First-principles data

With r2SCAN, we obtain for Ti3ZrBi2P2 (P-6m2) a V/N of 19.6 Å3/atom. With PBEsol, we obtain for rhombohedral GaCu2Ba (R-3m) a theoretical bandgap energy of 0.00 eV. Calculations on orthorhombic V2Ca2S3O3 (Fmm2) with LDA (remark: not the ground state) yield a net spin moment of 0.15 μB per atom. Calculations on tetragonal Zn2SiSe4 (I-42d) with sX-LDA yield a theoretical bandgap energy of 1.96 eV. Calculations on Rb2NaFeBr6 (Fm-3m) with M06-SX (remark: not the ground state; doubtful: the result may have an error that comes from the set-up or the analysis) yield an electron band mass of 1.28 m_e. With PET-OMAD-S (machine-learned potential), we obtain for orthorhombic CdCaBaSb2 (Cmc21) a V/N of 32.0 Å3/atom. Calculations on hexagonal MoMgF6 (P63/mmc) with PET-OMat-S (machine-learned potential) yield a V/N of 14.2 Å3/atom. Calculations on rhombohedral CaS2C2O6F6 (R-3) (+2.4% biaxial strain in the (0001) plane) with evGW@r2SCAN yield a theoretical bandgap energy of 11.22 eV. Calculations on trigonal TiCr4Se8 (P-3m1) with mBEEF yield a theoretical bandgap energy of 0.00 eV. With r2SCAN, we obtain for rhombohedral BiIn2Cu (R3m) a V/N of 24.7 Å3/atom. With r2SCAN+D3(BJ), we obtain for triclinic C5H4N2O3S2 (P-1) (-1.2% biaxial strain in the (001) plane) a d_max from S to its first coordination shell of 1.758 Å. With HSE06, we obtain for B2 AlIr (+1.5% biaxial strain in the (111) plane) a theoretical bandgap energy of 0.00 eV. Calculations on monoclinic C12H12S4 (P21/c) (at 2 GPa) with SCAN (remark: doubtful) yield an electron band mass of 8.83 m_e. Calculations on Hg2Mn6S7Se (P3m1) with PBEsol (remark: not the ground state) yield a theoretical bandgap energy of 0.00 eV. With HSE06+D3, we obtain for CaPS3 (R-3) (+1.5% uniaxial strain along [1-100]) a length of lattice vector a of 6.570 Å, a c lattice constant of 19.85 Å, a crystallographic density Dx of 2.268 g cm⁻³, a nearest-neighbor distance averaged over all atoms of 2.185 Å, a shortest Ca–neighbor distance in the first coordination shell of 2.837 Å and a d_max from Ca to its first coordination shell of 2.918 Å. With PBEsol, we obtain for trigonal Sn2FeBa3O9 (P-3m1) (at 10 GPa) a mean density of states in a window of roughly ±0.4 eV centred on EF of 0.191 states/eV per atom, a spin polarization near EF of -6.52 % and a largest atomic spin magnetic moment of 2.983 μB. With AM05, we obtain for orthorhombic Al3Ga5PSb7 (Pmm2) (remark: doubtful: it includes the strain energy of another functional's geometry) a heat of formation of -0.13 eV per atom. With LDA, we obtain for monoclinic VHfSe3Te (Pm) (spins alternating (001) planes) a mean density of states in a window of roughly ±0.4 eV centred on EF of 0.624 states/eV per atom, a spin polarization near EF of 8.69 % and a largest atomic spin magnetic moment of 1.148 μB. With HSE06+D3, we obtain for monoclinic AsNS2F6 (C2/m) (at 4 GPa) a V/N of 13.8 Å3/atom. Calculations on triclinic C10H6Br2N2O4 (P-1) (at 1 GPa) with rVV10 yield a V/N of 11.5 Å3/atom. Calculations on LiNbO3-type zinc tin trioxide (+1.2% uniaxial strain along [1-100]) with WC yield a theoretical bandgap energy of 1.31 eV. Experiment gives unstrained ZnSnO3 (R3c) a band gap of 3.4 eV. With optB88-vdW, we obtain for tetragonal lutetium disilicide (I41/amd) a V/N of 18.6 Å3/atom. As measured, LuSi2 (P6/mmm) has a volume of 16.31 Å³/atom (diffraction). Calculations on orthorhombic Zn4IrMn (Immm) with MACE-MPA-0 (machine-learned potential) (remark: not the ground state) yield a Voigt–Reuss–Hill shear modulus of 63.23 GPa, an isotropic Young's modulus in the Voigt–Reuss–Hill (VRH) scheme of 165.2 GPa, a Poisson's ratio (Voigt–Reuss–Hill average) of 0.306, a polycrystalline longitudinal sound velocity of 4.745 km s⁻¹, a polycrystalline transverse sound velocity of 2.506 km s⁻¹ and a Debye temperature (elastic) of 346.2 K. Calculations on triclinic Zn2SnCd2Te5 (P1) (Cm order with 37% unlike pairs) with PBEsol yield a crystallographic density Dx of 5.740 g cm⁻³ and a nearest-neighbor distance averaged over all atoms of 2.711 Å.